Computed values

rVV10 run on titanium sulfide (TiS2) (No. 12) finished: average volume per atom = 19.9 Å^3/atom [measured: TiS2 (P-3m1): volume 19.14 Å³/atom (diffraction)]
PBEsol run on calcium lanthanum niobium oxide (Ca2LaNbO6) (No. 12) finished: average volume per atom = 14.1 Å^3/atom
PBEsol run on Mn5Co (Cmmm) (remark: doubtful) finished: average volume per atom = 10.6 Å^3/atom
SevenNet-0 (machine-learned potential) run on tantalum tungsten nitride (TaWN) (No. 129) finished: average volume per atom = 12.6 Å^3/atom
PET-OMat-S+D3(BJ) (machine-learned potential) run on hafnium titanium platinum sulfide (HfTiPt2S8) (No. 10) finished: average volume per atom = 19.2 Å^3/atom
PBEsol run on barium strontium tantalum oxide (Ba2Sr3Ta4O15) (No. 156) finished: average volume per atom = 13.6 Å^3/atom
r2SCAN+rVV10 run on BaSrCa2Sb2O (I4mm) finished: average volume per atom = 28.8 Å^3/atom
r2SCAN+D3(BJ) run on HfVS2Se2 (Cm) finished: average volume per atom = 21.5 Å^3/atom